Computed values

We ran HSE06@PBE on the (010) face of monoclinic Y₂HfSiO₇ in Cm (13.8 Å thick film) and found that its calculated band gap is 5.5 eV.
When cubic ordered Cs₀.₅K₀.₅B₃H₃ in F4̄3m is calculated with GGA-PBE (remark: doubtful), the hole mass (harmonic mean over directions) is 3.652 m_e.
When lanthanum substituting for thorium (La_Th) in orthorhombic ThTiB₄ in Cmmm (1-in-4 replacement) is calculated with GGA-PBEsol, the substitution energy is 1.0 eV.
When Zn2SeS in P-4m2 is calculated with GGA-PBEsol, the highest zone-centre vibration of the computed cell is 303.4 cm⁻¹.
We ran rSCAN on tetragonal ordered HgS₀.₈Te₀.₂ in I4̄m2 (remark: doubtful: it includes the strain energy of another functional's geometry) and found that its formation energy is -0.2 eV per atom.
When Cd5SeTe4 in R3m is calculated with bond-order (force field), the volume is 33 Å³ per atom.
We ran r²SCAN on lead substituting for cadmium (Pb_Cd) (next to 8 Cd and 2 Sb) in tetragonal Cd₆SnSb in P4/mmm (Pb doping level: 16.7%) (remark: doubtful) and found that its density of states within about 0.4 eV of the Fermi level is 0.427 states/eV per atom.
When a two-dimensional crystal of orthorhombic tin(II) oxide (SnO) in Pmn2₁ (4 ML) is calculated with rVV10, the cleavage energy is 0.4 J/m².
We ran PET-OMat-S (machine-learned potential) on monoclinic GaAl₄BAs₆ in Cm and found that its formation energy is -0.3 eV per atom.
When gamma-GaSe in R3m (under -1.5% of biaxial strain in the (0001) plane) is calculated with PBE+D3(BJ), the lattice constant a is 3.717 Å and the lattice constant c is 24.05 Å. Experimentally, unstrained GaSe (hexagonal, c = 23.86 polytype, R3m) has a = 3.74, c = 23.86 Å.
When a two-dimensional crystal of rhombohedral CdGeBr₆ in R3 (3 ML) is calculated with SevenNet-0+D3(BJ) (machine-learned potential), the cleavage energy is 0.2 J/m².
When trigonal VSi₃C₄ in P3m1 is calculated with GGA-PBE, the lattice constant a is 3.100 Å and the lattice constant c is 10.37 Å.
We ran r2SCAN+rVV10 on L10 FeNi in P4/mmm and found that its density of states within about 0.2 eV of the Fermi level is 0.552 states/eV per atom, its mean Fermi velocity is 5.513 10⁵ m/s, its spin polarisation near the Fermi level is -51.85 % and its largest spin moment on one atom is 2.881 μB. Experiment gives Fe0.5Ni0.5 (alloy, Fm-3m) an ordered moment of 2.6 μB (for Fe, neutron diffraction and magnetometry).
When a two-dimensional crystal of monoclinic PdTa₂S₄Se₂ in C2/m (1-layer-thick film) is calculated with PBE+D3(BJ), the mean distance to the nearest neighbour is 2.442 Å, the height between the outermost atoms is 3.674 Å, the lattice constant a is 3.276 Å and the lattice constant b is 18.48 Å.
When LiNbO3-type InFeO₃ in R3c is calculated with AM05 (remark: not the ground state), the density of states within about 0.4 eV of the Fermi level is 0.533 states/eV per atom, the spin polarisation near the Fermi level is -54.46 % and the largest spin moment on one atom is 3.939 μB.
We ran r²SCAN on monoclinic Ta₃Se₄ in C2/m and found that its density of states within about 0.4 eV of the Fermi level is 0.444 states/eV per atom.
When tetragonal LaMnRuSi₂ in I4̄m2 is calculated with GGA-PBEsol, the lattice constant a is 4.059 Å, the lattice constant c is 10.35 Å, the density is 6.842 g/cm³, the mean distance to the nearest neighbour is 2.546 Å and the shortest distance between two atoms is 2.393 Å.
When the (110) face of zinc blende Si₀.₅Ge₀.₅ (d_slab = 3.9 Å, hydrogen termination) is calculated with GLLB-SC, the calculated band gap is 3.2 eV. Experimentally, Si0.5Ge0.5 (alloy, amorphous) has an optical gap of 1.43 eV (film, hydrogenated a-Si,Ge:H, about 50 at.% Ge, magnetron sputtered, Tauc plot).
We ran GGA-PBE on hexagonal NbFe₆Ge₆ in P6/mmm and found that its volume is 14 Å³ per atom. Experiment gives it a volume of 13.40 Å³/atom (diffraction).
When the (112̄0) face of rhombohedral ordered AlP₀.₅As₀.₅ in R3m (11.8 Å thick film) is calculated with HSE, the calculated band gap is 1.8 eV.
We ran PBE+D4 on a sheet of InGaSe3 in R3m (1 layer) and found that its hole mass (harmonic mean over directions) is 0.557 m_e.
When orthorhombic lithium gallium disulfide is calculated with HSE06@PBE, the calculated band gap is 4.2 eV. As measured, LiGaS2 (Pna21) has a band gap of 4.15 eV (orthorhombic Pna21, single crystal, optical absorption).
We ran optB88-vdW on a two-dimensional crystal of orthorhombic lead monoselenide (PbSe) in Cmcm (4 ML) and found that its electron affinity is 3.7 eV. As measured, PbSe (Fm-3m) has an electron affinity of 4.2 eV.
When monoclinic ordered ZrGe₀.₅Si₁.₅N₄ in C2/m is calculated with rSCAN, the calculated band gap is 0.8 eV.